Within PBEsol, Ti3Ir2NiZn3 in P-62m is found to have a shear modulus (Hill average) of 59.46 GPa, a Young's modulus (Hill average) of 160.3 GPa, an elastic constant C11 of 267.9 GPa, an elastic constant C12 of 155.4 GPa, an elastic constant C13 of 130.6 GPa and an elastic constant C33 of 224.8 GPa.

BaPdZn3 in I4mm was studied in PET-OMAD-S (machine-learned potential), where its formation energy equals -0.32 eV per atom.

Cd2Zn2S3Se in Amm2 was studied in LDA (remark: doubtful: it includes the strain energy of another functional's geometry), where its formation energy equals -0.71 eV per atom.

NbTiSi4 in C2/m was studied in PET-OMAD-S (machine-learned potential), where its lowest optical phonon at the zone centre (negative if imaginary) equals 163.2 cm⁻¹.

Within SevenNet-0+D3(BJ) (machine-learned potential), HgSe in Cmc2_1 is found to have a highest zone-centre vibration of the computed cell of 168.9 cm⁻¹.

Ni2AuIn in P4/mmm (fixed Pd2AuIn cell) was studied in PET-OMat-S (machine-learned potential) (remark: without LO-TO splitting), where its highest zone-center phonon frequency equals 141 cm⁻¹.

Within PET-OMAD-S (machine-learned potential), CdAl4Sb4Te in R3m is found to have an elastic constant C44 of 23.43 GPa, a Poisson's ratio (Hill average) of 0.275, a longitudinal speed of sound in a polycrystal of 4.284 km/s, a transverse speed of sound in a polycrystal of 2.386 km/s and an elastic Debye temperature of 254.6 K.

Within r2SCAN, Ta6Ni3Pt in Amm2 is found to have a computed band gap of 0.00 eV.

ZnTe in R-3m was studied in HSE12, where its computed band gap equals 1.99 eV. In experiments on ZnTe (F-43m), the band gap is 2.28 eV (298 K).

Within PBEsol+DMFT, HfRhPt in Imm2 (on the lattice of TaRhPt) is found to have a largest lasting moment of a d shell in the paramagnet of 0.046 μB, a largest instantaneous moment of a d shell of 1.209 μB and a mass enhancement of the quasiparticles of 1.061.

Within HSE06, La6N2Se3S in C2 is found to have a volume of 24.2 Å³ per atom.

CsNaS in R-3m was studied in r2SCAN (remark: doubtful), where its hole mass (harmonic mean over directions) equals 4.318 m_e.

Within rVV10, ZrAuCl6 in P-1 (-2% biaxial strain in the (010) plane) is found to have a volume of 24.8 Å³ per atom.

Within r2SCAN, Be2Zn2Te3Se in C2 is found to have a volume of 23.9 Å³ per atom.

Within LDA, NaCd2InSe2S2 in Fmm2 is found to have a hole mass (harmonic mean over directions) of 0.341 m_e and an energy of mixing from NaCd2InS4 and NaCd2InSe4 in the I-42m structure of 2.270 meV/atom.

Within PET-OMAD-S (machine-learned potential), Mg3Cu2Pb in P4/mmm (remark: without LO-TO splitting) is found to have a highest zone-center phonon frequency of 275 cm⁻¹.

VNi2Si2 in I4/mmm (fixed TaNi2Si2 cell) was studied in WC, where its net magnetic moment equals 0.18 μB per atom.

Within PET-OMat-S (machine-learned potential), Ta8Ga in I4/mmm is found to have a formation energy of -0.04 eV per atom.

low cristobalite (SiO2) was studied in r2SCAN, where its volume equals 14.3 Å³ per atom. In the lab, it shows a volume of 14.27 Å³/atom (diffraction).

wurtzite CdSe in P6_3mc (biaxial ε∥ = +0.5%, (10-10) plane) was studied in r2SCAN, where its lattice constant c equals 7.113 Å, its density equals 5.481 g/cm³, its mean distance to the nearest neighbour equals 2.657 Å, its shortest distance from Cd to its first shell of neighbours equals 2.657 Å, its longest distance from Cd to its first shell of neighbours equals 2.666 Å and its strain normal to the (10-10) plane equals -0.563 %. When unstrained CdSe (cadmoselite, P63mc) is measured, the density is 5.6738 g/cm³ (X-ray density). When unstrained CdSe (wurtzite, P63mc) is measured, a = 4.3, c = 7.002 Å.

RbK2NaBr4 in P2/m was studied in HSE06, where its bulk modulus equals 15 GPa.

TiNi2Pt2 in C2/m was studied in optB88-vdW, where its density of states within about 0.4 eV of the Fermi level equals 1.214 states/eV per atom.

HgAlSbTe in R3m was studied in PBEsol on HSE06 bands with spin–orbit coupling, where its electron mobility at 300 K (mean over directions) equals 3238 cm²/(V s), its electron mobility at 300 K (in the basal plane) equals 2896 cm²/(V s), its electron mobility at 300 K (along c) equals 3922 cm²/(V s), its hole mobility at 300 K (mean over directions) equals 349.0 cm²/(V s), its hole mobility at 300 K (in the basal plane) equals 433.6 cm²/(V s) and its hole mobility at 300 K (along c) equals 179.8 cm²/(V s).

Within r2SCAN, KNa2Sb in Fm-3m is found to have a formation energy of -0.59 eV per atom.